CaSnO$_{3}$ (C2/m) / vdW-DF-cx / calculated band gap 2.4 eV [experiment: CaSnO3 (perovskite, Pnma): optical gap = 4.44 eV]
WO2Cl2 (Pmc21), -3% biaxial strain in the (100) plane, other dimensions held / GLLB-SC / calculated band gap 3.0 eV [experiment: unstrained WO2Cl2 (Cc): band gap = 2.8 eV (UV-vis diffuse reflectance)]
matlockite-type BiOI / HSE06+D3(BJ) / calculated band gap 2.3 eV [experiment: band gap = 1.78 eV (p-type)]
ordered Ta$_{0.5}$Nb$_{1.5}$Se (P4mm), (001) in-plane biaxial strain of -3% / vdW-DF-cx / calculated band gap 0.0 eV
Ta2W (I4/mmm) / rMS-RPBEl / calculated band gap 0.0 eV
TaGeP (P4/nmm) / HISS / calculated band gap 0.0 eV
Li$_{2}$GeI$_{4}$ (C2/m), lattice parameters set to Li$_{2}$SnI$_{4}$ values / SCAN / calculated band gap 2.4 eV
Zn$_{2}$InSb$_{2}$ (P$\bar{3}$m1) / HSE06 / calculated band gap 0.0 eV
C2H2O4 (P21/c), at 1 GPa / DD-PBE0 / calculated band gap 7.3 eV
CuGaSiSe$_{4}$ (I$\bar{4}$) / HSE06 / calculated band gap 2.6 eV
TaIr$_{2}$Ga (I4/mmm) / LDA / calculated band gap 0.0 eV
Ca$_{2}$AuP (R3m) / LDA / calculated band gap 0.3 eV
Al$_{2}$GeS (I$\bar{4}$2d), -1.5% (110) biaxial strain, out-of-plane dimension fixed / mBJ / calculated band gap 1.7 eV
ordered Cs$_{0.5}$Rb$_{0.5}$GeF$_{3}$ (Pm) / HSE06 / calculated band gap 5.0 eV
PbYAgS$_{2}$Se (Cmcm), lattice parameters set to BaYAgS$_{2}$Se values / HSE06 / calculated band gap 1.9 eV
MgBiSbF8 (Cm) / RS-DDH+SOC / calculated band gap 6.6 eV